Simulation summary

| Crystal | Space group | Case | Theory | Computed bandgap energy [eV] | lab value |
|---|---|---|---|---|---|
| orthorhombic NiTi | Pnma, No. 62 | (100) face, film 10.2 angstroms in thickness | HSE06 hybrid DFT | 0.00 | bulk NiTi (phase not stated): band gap 0 eV (metallic, no gap) |
| In8Ga4Sb9P3 | Fmm2 | - | HSE06 hybrid DFT | 0.44 | - |
| trigonal TlCdCrCl6 | P312, No. 149 | (11-20) face, film 6.5 angstroms in thickness | r2SCAN meta-GGA | 1.70 | - |
| Fe4Ni5 | - | (100) film, about 11 Å thick ({110} on the underlying cubic axes), with Co for the outermost Fe | HISS | 0.00 | - |
| tetragonal TiTe4 | P4/mcc, No. 124 | (110) face, film 9.1 angstroms in thickness | mBEEF | 0.16 | - |
| C11b MoGe2 | - | (100) face, film 6.6 angstroms in thickness | GGA-PBEsol | 0.00 | bulk MoGe2 (phase not stated): band gap 0 eV (metallic, no gap) |
| tetragonal Ni3Sn | I4/mmm, No. 139 | (100) face, film 5.6 angstroms in thickness | HSE06 hybrid DFT | 0.00 | bulk Ni3Sn (P63/mmc): band gap 0 eV (a metal, no gap) |
| tetragonal LaIrRhAs2 | P4/nmm, No. 129 | - | r2SCAN meta-GGA | 0.00 | - |